First-principles data

1. K2Mg3H8 (Cmmm): DFT (r2SCAN) bulk modulus K 39 GPa
2. HoMgNi2As2 (P-3m1): DFT (r2SCAN) bulk modulus K 104 GPa
3. spinel CoCr2O4 (Fd-3m): r2SCAN+U bulk modulus K 198 GPa; vs measured: bulk modulus = 209 GPa (powder, synchrotron XRD in diamond anvil cell)
4. Sc4Ru7Ge6 (Im-3m): DFT (r2SCAN) bulk modulus K 175 GPa
5. FeRhS4 (P21/c): DFT (r2SCAN) bulk modulus K 135 GPa
6. BaZrTe3 (Pnma): DFT (r2SCAN) bulk modulus K 35 GPa
7. LaRhGe2 (Cmcm): DFT (r2SCAN) bulk modulus K 107 GPa
8. Ag2Ga2Te3Se (C2): r2SCAN+rVV10 bulk modulus K 51 GPa
9. KHCO2 (Cmcm): DFT (r2SCAN) bulk modulus K 23 GPa
10. Fe3Al2Si3 (P-1): DFT (r2SCAN) bulk modulus K 187 GPa; vs measured: bulk modulus = 152 GPa (polycrystal, 98% dense, ultrasonic sound velocities)
11. cubic antiperovskite Sr3SnO: r2SCAN+rVV10 bulk modulus K 51 GPa
12. antiperovskite Mn3SnN (Pm-3m): DFT (r2SCAN) bulk modulus K 90 GPa